Benchmark for LaOCl (P4/nmm)

Volume
- calculated, WC: 19.06 Å³/atom
- calculated, PBEsol+U: 18.92 Å³/atom
- calculated, AM05: 19.2 Å³/atom
- calculated, PET-MAD-S 1.6+D3(BJ) (machine-learned potential): 19.24 Å³/atom
- calculated, SCAN: 19.46 Å³/atom
- calculated, PBEsol+D3: 18.67 Å³/atom
- calculated, PBE: 20.07 Å³/atom
- calculated, r2SCAN+D4: 19.38 Å³/atom
- calculated, CHGNet 0.3.0+D3(BJ) (machine-learned potential): 19.17 Å³/atom
- calculated, PBE+D3: 19.52 Å³/atom
- calculated, r²SCAN: 19.64 Å³/atom
- calculated, LDA: 18.34 Å³/atom
- calculated, PBEsol: 18.89 Å³/atom
- calculated, PET-OMat-S (machine-learned potential): 19.85 Å³/atom
- experiment: 19.46 Å³/atom (diffraction)
- experiment: 19.47 Å³/atom (293 K, diffraction)

Lattice constant c
- calculated, LDA: 6.763 Å
- calculated, PBEsol: 6.839 Å
- experiment: 6.88 Å (301 K, X-ray powder diffraction)
- experiment: 6.883 Å (293 K, diffraction)
- experiment: 6.883 Å (298 K)

Lattice constant a
- calculated, LDA: 4.034 Å
- calculated, PBEsol: 4.071 Å
- experiment: 4.11 Å (PbFCl type)
- experiment: 4.109 Å (PbFCl type)
- experiment: 4.119 Å (PbFCl type)

Formation energy
- calculated, PBEsol: -3.269 eV/atom
- calculated, PBE+D3: -3.307 eV/atom
- calculated, SevenNet-0 (machine-learned potential): -3.237 eV/atom
- experiment: -1018.8 kJ/mol, or -3.5197 eV/atom (formation enthalpy, tetragonal, 298 K)
- experiment: -993.7 kJ/mol, or -3.433 eV/atom (formation enthalpy, powder, 298 K)

Density
- calculated, LDA: 5.744 g/cm³
- calculated, PBEsol: 5.578 g/cm³
- experiment: 5.41 g/cm³ (PbFCl type, X-ray density from lattice constants, X-ray diffraction)